Calculated properties

formula	space group	case	theory	remark	result	lab value
Na2S	P-62m	-	DFT (r2SCAN)	-	V/N 20.9 Å^3/atom	Na2S (Fm-3m): volume = 23.39 Å³/atom (diffraction)
ThBeF<sub>6</sub>	#225	-	r2SCAN0	-	calculated bandgap 10.26 eV	-
PtMn<sub>3</sub>N	#123	-	DFT (r2SCAN)	-	magnetization M 0.95 Bohr magnetons per atom	-
SrKSb	#194	-	optB86b-vdW	-	calculated bandgap 0.58 eV	-
NaTlF2	Pbcm	-	hybrid DFT (HSE06)	-	calculated bandgap 4.80 eV	-
RbNa3PbO3	P21	-	DFT (r2SCAN)	-	magnetization M 0.00 Bohr magnetons per atom	-
Bi<sub>3</sub>GdLi<sub>5</sub>	#166	-	DFT (PBE)	-	magnetization M 0.77 Bohr magnetons per atom	-
ThLaI<sub>6</sub>	#6	-	r2SCAN+rVV10	-	maximum atomic magnetic moment μ<sub>max</sub> 0.10 Bohr magnetons; spontaneous magnetization 0.00 T; abs((N_↑ − N_↓)/(N_↑ + N_↓)) at E<sub>F</sub> 61 %; energy of the lowest non-ferromagnetic order relative to the ferromagnetic state 13 meV per magnetic atom	-
AuGdLa	#38	-	DFT (r2SCAN)	-	maximum atomic magnetic moment μ<sub>max</sub> 7.30 Bohr magnetons; spontaneous magnetization 0.00 T; abs((N_↑ − N_↓)/(N_↑ + N_↓)) at E<sub>F</sub> 0.0 %; energy of the lowest non-ferromagnetic order relative to the ferromagnetic state -21 meV per magnetic atom	-
La<sub>2</sub>BaS<sub>4</sub>	#122	-	DFT (r2SCAN)	-	E<sub>f</sub> -2.50 eV atom⁻¹	-
VMnSm<sub>2</sub>O<sub>6</sub>	#14	-	r2SCAN+U	-	volumetric mass density 7.01 g/cm3; E<sub>hull</sub> (compound itself excluded from the hull) 1 meV atom⁻¹	-
Al(SeO3)Br·6H2O	R3	-	DFT (r2SCAN)	-	V/N 9.8 Å^3/atom	-
FeNa<sub>2</sub>O<sub>3</sub>	#12	double counting: following, kelvin: 600	PBEsol+DMFT at 600 K	-	proportion of states on the magnetic ions at that gap's poorer edge 40 %	-
BeLiAsO<sub>3</sub>	#2	-	hybrid DFT (HSE06)	-	V/N 12.5 Å^3/atom	-
CoCs<sub>5</sub>Cl<sub>4</sub>F<sub>4</sub>	#123	-	r2SCAN+U	-	V/N 26.7 Å^3/atom	-
Li8Sb2O8(O2)	Pc	-	DFT (r2SCAN)	-	magnetization M 0.00 Bohr magnetons per atom	-
Sb<sub>2</sub>O<sub>3</sub>	#58	-	r2SCAN+rVV10	-	calculated bandgap 3.28 eV	Sb2O3 (Fd-3m): optical gap = 4.0 eV (roughly, for indirect transitions, at an unstated temperature, by optical measurements)
YSc6NI12	R-3	-	r2SCAN+rVV10	-	V/N 31.5 Å^3/atom	-
ordered Sr<sub>0.5</sub>Ca<sub>0.5</sub>Te	#62	-	DFT (PBE)	-	magnetization M 0.00 Bohr magnetons per atom	-
Au<sub>2</sub>Sr<sub>2</sub>BaAs<sub>2</sub>	#71	-	DFT (PBE)	-	volumetric mass density 7.06 g/cm3; E<sub>hull</sub> (compound itself excluded from the hull) 32 meV atom⁻¹; energy of cohesion 3.39 eV atom⁻¹; total DOS at the Fermi energy 0.11 per eV per atom	-
Ca<sub>7</sub>Ge	#225	-	DFT (r2SCAN)	-	calculated bandgap 0.00 eV	-
Mg2Pd	Fm-3m	-	DFT (PBE)	-	V/N 21.1 Å^3/atom	-
Ba2Pt	R-3m	-	DFT (PBE)	-	V/N 45.8 Å^3/atom	-
AgIn5Po8	P-42m	-	r2SCAN+rVV10	-	V/N 37.5 Å^3/atom	-
CuLuRaSe<sub>3</sub>	#11	-	DFT (r2SCAN)	the crystal is unstable	decomposition energy for Se(s) loss 0.86 eV per Se atom	-
Ag3F8	P-1	-	hybrid DFT (HSE06)	-	calculated direct band gap 2.43 eV; volumetric mass density 4.39 g/cm3	-
MgBi<sub>2</sub>Se<sub>4</sub>	#166	-	r2SCAN+rVV10	-	volumetric mass density 6.74 g/cm3; E<sub>hull</sub> (compound itself excluded from the hull) 12 meV atom⁻¹; energy of cohesion 3.25 eV atom⁻¹	-
inverse Heusler GaCoTi<sub>2</sub>	-	-	DFT (r2SCAN)	-	V/N 14.1 Å^3/atom	-
KNiAuF6	I-4m2	-	hybrid DFT (HSE06)	-	calculated bandgap 2.64 eV	-
TiCrO<sub>4</sub>	#109	-	DFT (PBE)	-	volumetric mass density 4.48 g/cm3; E<sub>hull</sub> (compound itself excluded from the hull) 64 meV atom⁻¹; energy of cohesion 6.06 eV atom⁻¹; total DOS at the Fermi energy 0.25 per eV per atom	-
Ta<sub>2</sub>ScN<sub>3</sub>	#194	-	DFT (r2SCAN)	-	V/N 10.7 Å^3/atom	-
VThLaN<sub>4</sub>	#4	-	r2SCAN+rVV10	-	V/N 15.7 Å^3/atom	-